With PBE, we obtain for tetragonal AgRuF₈ [P4/nmm, tetragonal] a largest atomic magnetic moment of 1.08 μ_B, a net magnetization of 0.12 T, an abs(P(EF)) of 90 % and an energy change from FM to the most stable non-FM ordering of 0.0 meV per magnetic atom. Calculations on cubic BaFeO3 [Pm-3m] with r²SCAN yield a largest atomic magnetic moment of 3.29 μ_B, a net magnetization of 0.76 T, an abs(P(EF)) of 98 % and an energy change from FM to the most stable non-FM ordering of 14 meV per magnetic atom. In the lab, it shows a saturation moment per atom of 0.7 μB (cubic perovskite, powder, in a saturating field, magnetisation). Calculations on BaSr3Nb2Mo2O12 [P-4] with r²SCAN+U yield a largest atomic magnetic moment of 1.60 μ_B, a net magnetization of 0.00 T and an energy change from FM to the most stable non-FM ordering of -66 meV per magnetic atom. Calculations on tetragonal Ag₃CuF₆ [I4/m, tetragonal] with HSE06 yield a largest atomic magnetic moment of 1.24 μ_B, a net magnetization of 0.00 T and an energy change from FM to the most stable non-FM ordering of -10 meV per magnetic atom. Calculations on FeV(BO3)2 [R-3] with r²SCAN+U yield a largest atomic magnetic moment of 4.05 μ_B, a net magnetization of 0.39 T and an energy change from FM to the most stable non-FM ordering of -65 meV per magnetic atom. Calculations on triclinic Li₃Fe₂O₅ [P1̄, triclinic] with r²SCAN+U (remark: the magnetic order is undecided) yield a largest atomic magnetic moment of 3.93 μ_B, a net magnetization of 0.13 T and an energy change from FM to the most stable non-FM ordering of -34 meV per magnetic atom. With r²SCAN, we obtain for tetragonal U₃HfN₄ [I4/mmm, tetragonal] (remark: the magnetic order is undecided) a largest atomic magnetic moment of 1.35 μ_B, a net magnetization of 0.45 T, an abs(P(EF)) of 45 % and an energy change from FM to the most stable non-FM ordering of 2 meV per magnetic atom. With r²SCAN+U, we obtain for hexagonal TlVCl₃ [P6₃/mmc, hexagonal] a largest atomic magnetic moment of 2.44 μ_B, a net magnetization of 0.00 T and an energy change from FM to the most stable non-FM ordering of -113 meV per magnetic atom. Calculations on orthorhombic Rb₂MnS₂ [Ibam, orthorhombic] with r²SCAN yield a largest atomic magnetic moment of 4.09 μ_B, a net magnetization of 0.00 T and an energy change from FM to the most stable non-FM ordering of -174 meV per magnetic atom. With r²SCAN+rVV10, we obtain for Cs2NaWBr6 [Fm-3m] a largest atomic magnetic moment of 1.94 μ_B, a net magnetization of 0.00 T and an energy change from FM to the most stable non-FM ordering of -9 meV per magnetic atom. Calculations on HgVF6 [P-1] with r²SCAN+rVV10 (remark: the magnetic order is undecided) yield a largest atomic magnetic moment of 0.76 μ_B, a net magnetization of 0.00 T and an energy change from FM to the most stable non-FM ordering of 0.0 meV per magnetic atom. Calculations on LiV2F6 [P42/mnm] with r²SCAN yield a largest atomic magnetic moment of 1.91 μ_B, a net magnetization of 0.58 T, an abs(P(EF)) of 100 % and an energy change from FM to the most stable non-FM ordering of 14 meV per magnetic atom.